Simulation summary

Task: estimate the EAM (force field) result for the Mg-Cu compound Mg3Cu5 (Amm2, no. 38).
Answer: G_H 30.44 GPa and VRH-averaged elastic modulus E 82.26 GPa

Task: estimate the MACE-MPA-0 (machine-learned potential) result for an Al_Ge center in WGeSi (I4mm, no. 107) (site fraction 1/9).
Answer: substitutional energy -0.58 eV

Q: What does PBE+D3(BJ) give for CoNiO4 (cobalt nickel oxide) (P2/m, no. 10)?
A: The average spacing between neighboring layers is 4.384 Å.

Task: estimate the PW91 result for a Ca2Ge2Se3Te3(010) slab (Cm, no. 8) (thickness t = 4.8 Å).
Answer: ionization potential (IP) 4.95 eV

Q: What does r²SCAN+rVV10 give for a TlSe-type thallium indium sulfide(100) slab (thickness t = 15.5 Å)?
A: The ionization potential (IP) is 6.01 eV.

Q: What does WC give for the Ru-Ni-Pt-Al compound RuNiPtAl3 (C2/m, no. 12) (remark: doubtful: it includes the strain energy of another functional's geometry)?
A: The ΔH_mix relative to RuNi2Al3 (Cmmm) and RuPt2Al3 (Cmmm) is 10.42 meV/atom.

Q: What does PBEsol+D3 give for Cu4In3AlO8 (copper indium aluminum oxide) (P2/m, no. 10)?
A: The calculated largest gap near E_F is 0.485 eV and the calculated E_LUMO − E_HOMO is 0.485 eV.

Q: What does DFT-PBEsol give for a neutral In vacancy in In2GeSiO7 (Cm) (33-atom cell)?
A: The net spin magnetic moment per cell is 3 μ_B and the maximum spin magnetic moment on a single atom is 0.469 μ_B.

Q: What does DFT-r2SCAN give for a neutral V_Na center in NaSnP (sodium tin phosphide) (P63mc, no. 186) (24-atom supercell, elemental reference states) (remark: doubtful)?
A: The defect formation energy is 1.74 eV.

Task: estimate the DFT-PBEsol result for Pd3NiIr4Ge3Si5 (Pm, no. 6).
Answer: mass per unit volume 10.78 g/cc, average nearest-neighbor distance 2.410 Å, unit-cell edge length a 6.074 Å, unit-cell parameter b 3.490 Å, c-axis lattice parameter 10.94 Å and β angle of the conventional unit cell 90.16 °

Task: estimate the DFT (LDA) result for Sn5GeC6 (P31m, no. 157).
Answer: ΔH_mix relative to SnC (P63mc) and GeC (P63mc) 16.38 meV/atom, G_H 115.1 GPa, VRH-averaged elastic modulus E 276.2 GPa, frequency of the highest optical mode at Γ in the computed cell 684.5 cm^-1, VRH Poisson's ratio 0.199 and theoretical Vickers hardness (H_v, empirical model) 17.39 GPa

Q: What does DFT (LDA) give for Sc8AlGaN10 (scandium aluminum gallium nitride) (P-1, no. 2) (remark: doubtful: it includes the strain energy of another functional's geometry)?
A: The formation energy per atom is -2.06 eV per atom.

Q: What does DFT-PBEsol give for a neutral O_i center in K3ClI2 (C2/m, no. 12) (24-atom supercell, +2.4% in-plane biaxial strain, (11-20)-oriented in the ordered crystal's frame)?
A: The displacement d_max of the most displaced host atom is 0.719 Å.

Task: estimate the DFT (LDA) result for a Hg_Ga center (site 2 of 8) in Ga4Se3S (P3m1, no. 156) (x_Hg = 12.5%) (remark: doubtful).
Answer: net spin magnetic moment per cell 0.157 μ_B and maximum spin magnetic moment on a single atom 0.064 μ_B

Q: What does DFT-PBEsol give for the (100) surface of MnVSi2 (manganese vanadium silicide) (P21, no. 4) (thickness t = 4.6 Å)?
A: The CBM depth below vacuum is 4.60 eV.

Q: What does PW91 give for the (010) surface of ditantalum pentoxide (Ta2O5) (Cmmm, no. 65) (thickness t = 6.5 Å)?
A: The ionization potential (IP) is 5.37 eV.

Q: What does DFT (LDA) give for a neutral V_Ge center (6-fold site) in γ-trigermanium tetranitride (Fd-3m, no. 227) (28-atom simulation cell, N-rich chemical potentials) (remark: doubtful: it includes the strain energy of another functional's geometry)?
A: The defect formation energy is 7.51 eV.

Q: What does DFT-HSE06 give for Mg2ZnO3 (magnesium zinc oxide) (P-3m1, no. 164)?
A: The calculated E_g is 4.95 eV.

Task: estimate the r²SCAN+rVV10 result for beta-indium(II) selenide.
Answer: calculated E_g 0.83 eV
Experiment gives InSe (P63/mmc) a band gap of 1.34 eV (single crystal, 17 K, optical absorption edge).

Q: What does PBE+D4 give for a neutral Cu-on-Bi antisite in BiCu (P63/mmc) (32-atom cell, Bi-rich) (remark: doubtful: it includes the strain energy of another functional's geometry)?
A: The defect formation energy is 0.88 eV.

Q: What does DFT-PBEsol give for Ba3SrTe4 (barium strontium telluride) (Pm-3m, no. 221)?
A: The mass per unit volume is 5.161 g/cc, the average nearest-neighbor distance is 3.438 Å, the unit-cell edge length a is 6.875 Å, the average distance from Ba to its 6 nearest neighbors is 3.438 Å and the average distance from Sr to its 6 nearest neighbors is 3.438 Å.

Task: estimate the DFT (LDA) result for a neutral Nb-on-Al antisite in NbRu2Al (Fm-3m) (32-atom cell) (remark: doubtful).
Answer: electronic density of states near the Fermi level (within about 0.4 eV) 0.252 states/eV per atom

Q: What does DFT-PBEsol give for the (110) surface of Cs2NiO2 (cesium nickel oxide) (I4/mmm, no. 139) (thickness t = 9.2 Å)?
A: The surface formation energy is 0.16 J/m².

Task: estimate the DFT-PBEsol result for a neutral Se_Mg center in a sheet of MgNSe3 (30-atom supercell, elemental reference states).
Answer: defect formation energy 2.83 eV